Simulation summary

BaPd4Sb4 (Cmcm) was studied in r2SCAN meta-GGA, where its ΔHf equals -0.55 eV atom⁻¹. Within r2SCAN meta-GGA, CrB-type scandium monosilicide is found to have a ΔHf of -0.87 eV atom⁻¹. Be2N3P (Cmc2_1) was studied in r2SCAN meta-GGA, where its calculated density equals 3.23 g cm⁻³, its E_compound − E_competing phases equals -164 meV atom⁻¹ and its energy of cohesion equals 5.39 eV atom⁻¹. Within r²SCAN+rVV10 with the gap of HSE06, with independent particles, CsHg2MgRbTe4 (Ima2) is found to have an imaginary refractive index k of the film at 248 nm of 1.98 and a film refractive index at 248 nm of 2.49. Pt2AlSi3 (P-4m2) was studied in r2SCAN meta-GGA, where its K0 equals 167 GPa. Within r²SCAN+rVV10, lanthanum oxyiodide (LaOI) (P4/nmm) is found to have a cell volume per atom of 26.3 Å3/atom. Measurements on it find a volume of 26.12 Å³/atom (diffraction). Within Boltzmann equation in r²SCAN+D4, Al4As2O11 (R32) (temperature: 300) is found to have a r2SCAN BTE lattice thermal conductivity at 300 K, averaged over x, y and z of 11.99 W m-1 K-1, a lattice thermal conductivity along the least conductive direction at 300 K (dispersion-corrected r2SCAN) of 6.56 W m-1 K-1, a κL anisotropy (max/min) at 300 K from the r²SCAN phonon BTE of 2.24, a mean relative phonon linewidth at 300 K (dispersion-corrected r2SCAN) of 1.1 % and a fraction of the phonon thermal conductivity carried by interband tunneling at 300 K (r2SCAN BTE) of 2.94 %. The (110) surface of Cd3ZnS4 (I-42m) was studied in r2SCAN meta-GGA, where its surface energy γ equals 0.48 J/m². Within r2SCAN meta-GGA, HfN4Zr5 (C2/m) is found to have a cell volume per atom of 14.5 Å3/atom. O8W3Zn2 (P6_3mc) (temperature: 300) was studied in r²SCAN+U, where its κL along c at 300 K (r2SCAN+U, phonon BTE) equals 6.88 W m-1 K-1. Within r²SCAN+rVV10, zirconium diselenide (ZrSe2) (Fd-3m) is found to have a cell volume per atom of 26.0 Å3/atom. Within r²SCAN+rVV10, Cs3S2TaTe2 (Pnma) is found to have a modulus of elasticity in shear of 6.3 GPa and an E-modulus of 16.6 GPa.